Calculated properties

At the PET-OMAD-S (machine-learned potential) level, As₂Ga₃Sb [P3m1] shows a bulk modulus of 56 GPa.
At the MACE-MPA-0 (machine-learned potential) level, AlInO₃ [R32] (-0.75% (11-20) biaxial strain) shows a volume of 10.7 Å³ per atom.
In experiments on CTa2 (P-3m1), the volume is 13.77 Å³/atom (293 K, diffraction). According to DFT-PBEsol, anti-CdI2-type CTa₂ has a volume of 13.6 Å³ per atom.
According to DFT-PBEsol, Sn3GeSi8 [Cm] (+2% uniaxial strain along [010], other dimensions held) has a mean distance to the nearest neighbour of 2.434 Å, a shortest distance from Sn to its first shell of neighbours of 2.556 Å and a longest distance from Sn to its first shell of neighbours of 2.629 Å.
At the PBE+U level, AgCrF₆Li [P-31c] shows a largest spin moment on one atom of 2.880 μB.
At the PET-MAD-S 1.6 (machine-learned potential) level, CGeSi₄ [Imm2] shows a lowest optical phonon at the zone centre (negative if imaginary) of 124.8 cm⁻¹.
According to DFT (LDA), Na₂NbO₆Ta [P4/mmm] ([110] axis strained uniaxially by +3.6%) has an energy relative to the unstrained cell of 11.51 meV/atom and a uniaxial stress, positive in tension of 8.663 GPa.
Measurements on HgTe (phase not stated) find a band gap of 0.0 eV (zero-gap material). At the rSCAN level, rock-salt HgTe [Fm-3m] (started as R-3m) shows a calculated band gap of 0.00 eV.
At the CHGNet 0.3.0 (machine-learned potential) level, Al₄As₂GaP₃ [Imm2] (+1% (001) biaxial strain) shows a volume of 21.9 Å³ per atom.
At the rev-vdW-DF2 level, MoSTe [R3m] (+3.6% (0001) biaxial strain) (remark: without LO-TO splitting) shows a highest zone-center phonon frequency of 372 cm⁻¹.
At the LAK level, HfO₆Pb₂Ti [Amm2] shows a hole mass (harmonic mean over directions) of 0.581 m_e.
At the DFT-r2SCAN level, TaNb3P4 [Pm] shows a density of states within about 0.2 eV of the Fermi level of 0.630 states/eV per atom.